| Compound | Space group | System | Theory | Result | expt. |
|---|---|---|---|---|---|
| hexagonal YPtIn | P-62m | compare: mixture | RPBE | V_RPBE 22.64 Å³ per atom; RPBE enthalpy of formation ΔH_f at 0 K -0.981 eV atom⁻¹ | - |
| CaNb2N2 | R-3m | compare: mixture | RPBE | V_RPBE 14.02 Å³ per atom; RPBE enthalpy of formation ΔH_f at 0 K -0.802 eV atom⁻¹ | - |
| LaNi2SbO6 | P63/m | compare: mixture | RPBE | V_RPBE 14.04 Å³ per atom; RPBE enthalpy of formation ΔH_f at 0 K -1.524 eV atom⁻¹; maximum atomic moment m_max at the RPBE level 1.53 Bohr magnetons | - |
| cubic AcPtAl | P2_13 | compare: elements | RPBE | V_RPBE 26.50 Å³ per atom; RPBE enthalpy of formation ΔH_f at 0 K -1.010 eV atom⁻¹ | - |
| cubic Sc4Ir7Si6 | Im-3m | compare: elements | RPBE | V_RPBE 15.66 Å³ per atom; RPBE enthalpy of formation ΔH_f at 0 K -1.022 eV atom⁻¹ | - |
| double perovskite Ba2LuTaO6 | - | compare: mixture | RPBE | V_RPBE 15.47 Å³ per atom; RPBE enthalpy of formation ΔH_f at 0 K -2.988 eV atom⁻¹ | - |
| rhombohedral Hf3Pt4 | R-3 | compare: elements | RPBE | V_RPBE 18.46 Å³ per atom; RPBE enthalpy of formation ΔH_f at 0 K -1.081 eV atom⁻¹ | - |
| SiPN3 | Cc | compare: mixture | RPBE | V_RPBE 11.72 Å³ per atom; RPBE enthalpy of formation ΔH_f at 0 K -0.449 eV atom⁻¹ | - |
| rutile NbO2 | P42/mnm | compare: structure | RPBE | V_RPBE 12.19 Å³ per atom; RPBE enthalpy of formation ΔH_f at 0 K -2.327 eV atom⁻¹ | formation enthalpy = -190.9 kcal/mol (tetragonal, TiO2 type, 298 K); NbO2 (I41/a): volume = 11.71 Å³/atom (diffraction) |
| cubic CsRbO | F-43m | compare: mixture | RPBE | V_RPBE 32.23 Å³ per atom; RPBE enthalpy of formation ΔH_f at 0 K -0.724 eV atom⁻¹ | - |
| hexagonal LaCo3Ni2 | P6/mmm | compare: mixture | RPBE | V_RPBE 14.95 Å³ per atom; RPBE enthalpy of formation ΔH_f at 0 K -0.108 eV atom⁻¹; maximum atomic moment m_max at the RPBE level 1.61 Bohr magnetons | - |
| tetragonal Rb2CaH4 | I4/mmm | compare: mixture | RPBE | V_RPBE 23.07 Å³ per atom; RPBE enthalpy of formation ΔH_f at 0 K -0.269 eV atom⁻¹ | volume = 21.57 Å³/atom (diffraction) |